{"formula": "monoclinic LuTaO4", "sg": "P2/c", "case": "uniaxial [010] strain of +0.8%", "xc": "HSE06", "lowest q = 0 optical phonon frequency ν_opt (minus sign if imaginary) [1/cm]": 90.80}
{"formula": "NaCd2GaSe4", "sg": "I-42m", "xc": "N12", "electron band mass [m_e]": 0.13}
{"formula": "Au2Ga2Se3Te", "sg": "C2", "xc": "r2SCAN", "average volume per atom [Å³/atom]": 25.9}
{"formula": "orthorhombic NiGe", "xc": "PBEsol", "λ": 0.205, "electronic mean free path at room temperature [nm]": 13.68}
{"formula": "tetragonal Y2Sc2CAs2", "sg": "I4/mmm", "xc": "OFR2", "remark": "doubtful: it includes the strain energy of another functional's geometry", "E_form [eV per atom]": -1.17}
{"formula": "cubic TiV4W", "sg": "F-43m", "case": "+2% equibiaxial strain in (001), other strain components zero", "xc": "SevenNet-l3i5 (machine-learned potential)", "E_strained − E_unstrained [meV/atom]": 14.43, "average in-plane stress (tensile positive) [GPa]": 7.576}
{"formula": "InB4PSb2As2", "sg": "P1", "xc": "PBEsol", "average volume per atom [Å³/atom]": 16.9}
{"formula": "monoclinic BaSrSn2Te4", "sg": "P2/m", "xc": "mBEEF", "average volume per atom [Å³/atom]": 37.1}
{"formula": "monoclinic Cu2HfSTe2", "sg": "C2/m", "xc": "PBEsol", "ΘD (elastic) [K]": 216.5}
{"formula": "monoclinic LiTaO3", "sg": "C2/m", "xc": "r2SCAN+D3(BJ)-ATM", "static dielectric constant κ": 24.0, "lab value": "LiTaO3 (R3c): static permittivity = 45 (single crystal)"}
{"formula": "CaC2-type BaO2", "case": "uniaxial [110] strain of -0.75%", "xc": "PBEsol", "lowest q = 0 optical phonon frequency ν_opt (minus sign if imaginary) [1/cm]": 158.6}
{"formula": "trigonal ScHfSbO6", "sg": "P312", "xc": "r2SCAN", "remark": "without LO-TO splitting", "ω_max(Γ) [1/cm]": 682}
{"formula": "trigonal Rh2In3", "sg": "P-3m1", "case": "at a pressure of 16 GPa", "xc": "r2SCAN+rVV10", "average volume per atom [Å³/atom]": 17.2}
{"formula": "CaNi4S4O4", "sg": "C2/m", "xc": "HSE06", "calculated band gap [eV]": 0.00}
{"formula": "cubic MgTl2ZnF6", "sg": "Fm-3m", "xc": "LDA", "remark": "doubtful", "harmonic mean of the directional hole effective masses [m_e]": 1.561}
{"formula": "FeB-type TiSi", "sg": "Pnma", "xc": "HSE06", "calculated band gap [eV]": 0.00, "lab value": "band gap = 0 eV (metallic, no gap)"}
{"formula": "orthorhombic Rb2CaI3Cl", "sg": "Immm", "xc": "LDA", "average volume per atom [Å³/atom]": 39.3}
{"formula": "SiC", "sg": "Imm2", "case": "+1.5% biaxial strain in the (010) plane", "xc": "PBEsol", "average volume per atom [Å³/atom]": 11.1, "lab value": "unstrained SiC (51-layer polytype, R3m): volume = 10.34 Å³/atom (diffraction)"}
{"formula": "LaAuZn2Al", "sg": "Imm2", "xc": "PET-OMat-S (machine-learned potential)", "shear modulus (VRH average) [GPa]": 23.35, "Young's modulus E in the Hill approximation [GPa]": 63.57, "νH": 0.361, "longitudinal wave velocity of the polycrystalline aggregate [km s⁻¹]": 3.675, "aggregate shear-wave velocity VS [km s⁻¹]": 1.714, "ΘD (elastic) [K]": 209.5}
{"formula": "cubic Cs2SrCdCl6", "sg": "Fm-3m", "xc": "PET-MAD-S 1.6+D3(BJ) (machine-learned potential)", "E_form [eV per atom]": -2.28}
{"formula": "triclinic RbTlSiSe3", "sg": "P1", "xc": "r2SCAN+rVV10", "electron band mass [m_e]": 0.66}
{"formula": "monoclinic MoW3O12", "sg": "Pm", "case": "+1.6% equibiaxial strain in (001), other strain components zero", "xc": "HSE06", "E_strained − E_unstrained [meV/atom]": 8.043, "average in-plane stress (tensile positive) [GPa]": 5.553}
{"formula": "BaLaAu2Zn2", "sg": "P-3m1", "xc": "HSE06", "density of states N(E) averaged over approximately EF ± 0.2 eV [states/eV per atom]": 0.521, "shear modulus (VRH average) [GPa]": 13.39, "Young's modulus E in the Hill approximation [GPa]": 36.90, "elastic modulus C11 [GPa]": 82.55, "elastic modulus C12 [GPa]": 55.56, "elastic modulus C13 [GPa]": 32.72}
{"formula": "trigonal AuPbAs", "sg": "P3m1", "case": "keeping the AuSbAs lattice", "xc": "HSE06", "density of states N(E) averaged over approximately EF ± 0.2 eV [states/eV per atom]": 0.397}
{"formula": "hexagonal KLuO2", "sg": "P6_3/mmc", "xc": "TASK", "electron band mass [m_e]": 0.74}
{"formula": "tetragonal Hf4CoSi", "sg": "I422", "xc": "r2SCAN", "mass density [g/cc]": 12.26, "average nearest-neighbor distance [Å]": 2.704, "lattice constant a [Å]": 6.432, "cell length c [Å]": 5.246, "mean distance d_avg of the 15 nearest atoms from the Hf site [Å]": 3.140}
{"formula": "orthorhombic InS", "sg": "Pnnm", "case": "-3.6% equibiaxial strain in (100), other strain components zero", "xc": "HSE06", "remark": "doubtful: the result may owe much to the strain of another method's geometry", "calculated minimum vertical band gap [eV]": 2.743, "lab value": "unstrained InS (Pnnm): smallest direct gap = 2.44 eV (single crystal, 300 K, optical measurements)"}
{"formula": "Nb2S", "sg": "P4/nmm", "case": "+3% uniaxial strain along [110], other dimensions held", "xc": "r2SCAN+D3(BJ)", "remark": "without LO-TO splitting", "ω_max(Γ) [1/cm]": 319}
{"formula": "triclinic Li2CaMgBr4Cl2", "sg": "P1", "case": "+2% uniaxial deformation along [010], cell otherwise fixed", "xc": "r2SCAN", "lowest q = 0 optical phonon frequency ν_opt (minus sign if imaginary) [1/cm]": 59.17, "orientationally averaged electronic relative permittivity εr,∞": 3.011, "directionally averaged long-wavelength refractive index": 1.735}
{"formula": "trigonal Ga2SeS", "sg": "P3m1", "case": "uniaxial [1-100] strain of +1.5%", "xc": "vdW-DF2", "lowest q = 0 optical phonon frequency ν_opt (minus sign if imaginary) [1/cm]": 18.56}
{"formula": "trigonal CuAl5", "sg": "P-3m1", "case": "keeping the AgAl5 lattice", "xc": "HSE06", "calculated band gap [eV]": 0.00}
{"formula": "hexagonal Ag2B", "sg": "P6_3/mmc", "xc": "r2SCAN+SOC", "average volume per atom [Å³/atom]": 14.2}